According to AM05, Nb7Ge [I4/mmm] has a V/N of 17.1 A^3/atom. At the mBEEF level, V₂O [P3̄m1, No. 164] shows a DOS within ~0.2 eV of EF of 0.652 states/eV per atom and a Fermi velocity averaged over the Fermi surface of 2.575 10⁵ m/s. At the TASK level, Li₂SiWO₆ [R3̄, No. 148] (R3̄ atomic arrangement with 100% mixed pairs) shows a hole eff. mass (directional harmonic avg.) of 2.683 m0. At the revTPSS level, BaCa₂CuSi₂O₈ [P3̄m1, No. 164] shows a DOS within ~0.4 eV of EF of 0.178 states/eV per atom, a spin polarization P close to the Fermi level of -99.76 % and a max. atomic spin moment ms of 0.715 μB. According to TM, HfZrTiSe₆ [Cm, No. 8] (remark: doubtful: it includes the strain energy of another functional's geometry) has a formation energy of -1.31 eV per atom. According to DFT-LDA, Zr2VAu [P4/mmm] has a DOS within ~0.2 eV of EF of 1.196 states/eV per atom and a Fermi velocity averaged over the Fermi surface of 2.888 10⁵ m/s. According to GGA-PBEsol, Hf₅Ge₃ [P6₃/mcm, No. 193] ((0001) in-plane biaxial strain of -0.5%) has a V/N of 18.4 A^3/atom. At the WC level, chalcopyrite CuBSe₂ [I4̄2d, No. 122] ((001) in-plane biaxial strain of -4.5%) shows a computed band-gap energy of 1.62 eV. At the HISS level, Cu₄LiAl [C2/m, No. 12] (uniaxial strain ε = +1% along [001]) (remark: doubtful: it relaxed to a cell whose proportions differ from the given one's by over 8%) shows a DOS within ~0.2 eV of EF of 0.224 states/eV per atom, a strain energy per atom of 0.335 meV atom⁻¹ and a tension-positive uniaxial stress of 0.695 GPa. At the optB86b-vdW level, LiLuNiGe [F-43m] shows a computed smallest valence-to-conduction band gap at the same k-point of 0.999 eV. According to HSEsol, AlGa2N3 [Cmc21] has a computed band-gap energy of 4.00 eV. In the lab, AlGa2N3 (alloy, P63mc) shows a band gap of 4.09 eV (film, photoluminescence peak). According to BLYP, AgBSi4N4 [P-43m] has an electron effective mass m* of 0.49 m0.